First-principles data

1. β-NaFeO2-type ZnGeN2, temperature: 300: Boltzmann equation in PET-MAD, on a structure that the potential relaxed and DFT didn't ratio of coherences' conductivity κ_C to total lattice thermal conductivity at 300 K (Boltzmann equation, machine-learned force field) 0.34 %, τ_4ph⁻¹/τ_tot⁻¹ for heat-carrying phonons at T = 300 K (machine-learned potential, Boltzmann equation) 3.9 %, MLIP-BTE mean free path Λ_50 at 50% thermal conductivity accumulation at 300 K 459.5 nm, 300 K lattice thermal conductivity (LTC) along a from the Peierls–Boltzmann equation using a machine-learned potential 67.80 W/m-K, bb component of the lattice thermal conductivity tensor at 300 K (BTE with MLIP force constants) 64.08 W/m-K, c-axis lattice thermal conductivity at 300 K from the Boltzmann transport equation with a machine-learned potential 73.13 W/m-K
2. ScHf6N8 (Fm-3m): r2SCAN formation enthalpy -1.93 eV per atom
3. In5 Se8 (F-43m): r2SCAN+rVV10 avg. imaginary dielectric constant from band-to-band transitions (800–2500 nm) 2.7, average C_abs/V of a small sphere in water (λ = 700–1350 nm) 4.2 μm² per μm³, average C_abs/V of a small sphere in water (λ = 400–700 nm) 3.8 μm² per μm³
4. CdGa2SnAs4 (I-42m): Boltzmann equation in r2SCAN+rVV10 anisotropy factor κ_lat(max)/κ_lat(min) at T = 300 K from the BTE with the r2SCAN meta-GGA 1.14, worst-direction phonon thermal conductivity k_ph at 300 K (Boltzmann transport, r2SCAN) 10.79 W/m-K, r2SCAN+vdW average phonon linewidth-to-frequency ratio at 300 K 1.0 %, direction-averaged lattice contribution to the thermal conductivity at 300 K from Boltzmann transport theory at the r2SCAN level 11.77 W/m-K
5. ordered MgSn0.5Si0.5N2 (I-42m): r2SCAN r2SCAN Boltzmann-transport lattice thermal conductivity κ_l along the best-conducting direction at 300 K 53.05 W/m-K, r2SCAN isotope effect P = (κ_pure − κ_nat)/κ_nat on the lattice thermal conductivity at 300 K 12.0 %
6. Co3 Nb2 V1 (P63/mmc), (11-20) surface: r2SCAN E_surf 2.85 J m-2
7. I2 La2 P1 (P-3m1): r2SCAN+rVV10, harmonic ω_min at cell-doubling q-points (r2SCAN, negative if imaginary) 13 cm^-1, highest Γ-point phonon frequency without LO-TO splitting (r2SCAN) 268 cm^-1, r2SCAN-calculated lowest optical vibrational frequency at Γ (minus sign for imaginary modes) 56 cm^-1, phonon DOS centroid (r2SCAN) 123 cm^-1, r2SCAN ZPE 22.8 meV atom⁻¹, ω_upper/ω_lower of the lowest phonon gap (r2SCAN, 1 if none) 1.35
8. C4 Fe1 Sc3 (Immm): r2SCAN shear modulus μ 128 GPa, elastic modulus (E) 308 GPa
9. O4 Pb1 Sr2 (Pbam), (111) surface: r2SCAN VBM depth below vacuum 4.62 eV
10. Ca3In2Si3O12 (Ia-3d): r2SCANh optical dielectric constant 3.13, frequency of the lowest Γ-point optical mode 97 cm^-1
11. Au1 Bi2 (Pa-3): r2SCAN+rVV10 plasma frequency along the a axis 4.94 eV, b-axis plasma energy ħω_p 4.94 eV, ħω_p,c 4.94 eV, maximum plasma frequency over all directions 4.94 eV
12. double perovskite Ba2MnWO6: r2SCAN+U (remark: without LO-TO splitting) top zone-centre optical mode 815 cm^-1; vs experiment: highest zone-centre phonon = 810 cm⁻¹ (powder, Raman)